Sn2GeSi [R3m], (11-20) surface, 6.4 Å film, hydrogen-capped by DFT-PBEsol -> calculated electronic band gap 1.12 eV
CoIrCl$_6$ [C2], two-dimensional structure, 2 layers by hybrid DFT (HSE06) -> calculated electronic band gap 2.44 eV
ZrSnS2Se2 [Pm], sheet, 3 layers by SCAN -> calculated electronic band gap 0.00 eV
Ti$_2$CN (110) surface [P4/mmm], 12.9 Å film by rev-vdW-DF2 -> calculated electronic band gap 0.00 eV
CrSiTe3, sheet by DFT (LDA) -> calculated electronic band gap 0.61 eV
cubic diamond (carbon), (111) face, 4.1 Å film, hydrogen-capped by DFT-PBEsol -> calculated electronic band gap 3.05 eV [experimental value: bulk C (diamond, Fd-3m): band gap = 5.47 eV]
rock-salt lutetium nitride by MS2 -> calculated electronic band gap 0.28 eV [experimental value: band gap = 1.55 eV (rock-salt)]
Pt$_2$GeSi [P2$_1$/m] by RPBE -> calculated electronic band gap 0.00 eV
rhombohedral bismuth (11$\bar{2}$0) surface [R$\bar{3}$m], 6.9 Å film by DFT-PBE -> calculated electronic band gap 0.18 eV [experimental value: bulk Bi (R-3m): smallest direct gap = 0.01 eV (semimetal, gap at L point, approximate)]
Fe$_3$Ni$_3$Au$_2$ [P2/m] by LDA (VWN) -> calculated electronic band gap 0.00 eV
In5AlAs4P2 [Pmm2] by GW (G0W0@PBE) -> calculated electronic band gap 0.71 eV
WMoO$_6$ [Pm], two-dimensional structure, 2 layers by vdW-DF-C09 -> calculated electronic band gap 0.57 eV